Calculated properties

Compound, Space group, System, Functional, Result, expt.
Ba3 Nb2 Ni1 O9, P3̄m1, -, r²SCAN+U, formation energy from the elements -3.1 eV per atom, -
Al2 Be1 O4, R3̄m, -, HSE06 hybrid DFT, formation energy from the elements -3.1 eV per atom, "Al2 Be1 O4 (chrysoberyl, Pnma): formation enthalpy = -2300.8 kJ/mol (298.15 K)"
c-Zr₃N₄, -, compare: structure, PBE against the same structure, "GGA-PBE energy difference, this structure minus the lower one in the trial report 51 meV atom⁻¹", -
B4 Os5 Re2, R3̄m, -, r2SCAN meta-GGA, K0 383 GPa, -
As1 Sc1, F4̄3m, -, HSE06 hybrid DFT, formation energy from the elements -1.0 eV per atom, "As1 Sc1 (Fm-3m): formation enthalpy = -268 kJ/mol (298 K, thermochemical tables)"
La1 Na1 O2, P3m1, -, r2SCAN meta-GGA, net magnetic moment μ 0.0 μB per atom, -
CsFeZnP2, P21/c, transition: Néel, "r²SCAN linear response, mean field", mean-field Néel temperature T_N from linear-response theory 1672 K, -
Bi1 Te1 U1, I4/mmm, -, "the Hubbard-I limit (on PBEsol, with multiplets scaled as the lanthanides' are)", Hubbard-I f-ion valence 3; valence-band-to-f charge-transfer energy in the Hubbard-I approximation 4.1 eV, -
Pb2P2Se6, P21/c, -, r²SCAN+rVV10, V/N 26 Å³ per atom, -
As1 O5 Ta1, C2, -, HSE06 hybrid DFT, theoretical band-gap energy 5.1 eV, -
K4 O8 Pb3, R3̄m, -, r2SCAN meta-GGA, net magnetic moment μ 0.0 μB per atom, -
Ba1 Sn4 Te5, R3̄m, -, r2SCAN meta-GGA, ρ 5.99 g/cm^3; cohesive energy Ec 3.24 eV per atom, -
Ni2 O11 Sr4 V2, R3̄m, -, r2SCAN meta-GGA, net magnetic moment μ 0.0 μB per atom, -
Ge1 P2 Zn1, Pmc2₁, -, HSE06 hybrid DFT, V/N 20 Å³ per atom, Ge1 P2 Zn1 (I-42d): volume = 20.05 Å³/atom (diffraction)
Ga1 Ni2 Zr1, R3̄m, -, r2SCAN meta-GGA, formation energy from the elements -0.5 eV per atom, -
full-Heusler Rh₂HfIn, -, -, r2SCAN meta-GGA, formation energy from the elements -0.8 eV per atom, -
I6 Pt1 Ra1, F4̄3m, -, r²SCAN+rVV10, formation energy from the elements -0.8 eV per atom, -
MnInO3, P63/mmc, -, DFT (PBE), V/N 12 Å³ per atom, -
LaSbF8, Cccm, -, DFT (PBEsol), V/N 20 Å³ per atom, -
Ca1 S3 Si1, P2₁2₁2₁, -, r²SCAN+rVV10, net magnetic moment μ 0.0 μB per atom, -
C3 Co6 La2 Ni11, R3̄m, -, r2SCAN meta-GGA, V/N 12 Å³ per atom, -
B1 Co1 Ti1, P6̄2m, element: B, r2SCAN meta-GGA, B EFG Vzz -0.29 10²¹ V/m²; EFG asymmetry parameter η at B 0.00; magnitude of e²qQ/h for ¹¹B 0.28 MHz; ¹¹B NQR frequency 0.14 MHz, -
CrF2, C2/m, -, DFT (PBE), theoretical lowest direct bandgap 1.38 eV, -
Br1 Co1 I1, Cc, -, r²SCAN+U+rVV10, largest atomic magnetic moment 2.56 μ_B; Js 0.00 T; energetic preference for ferromagnetism over the lowest-lying alternative ordering -29 meV per magnetic atom, -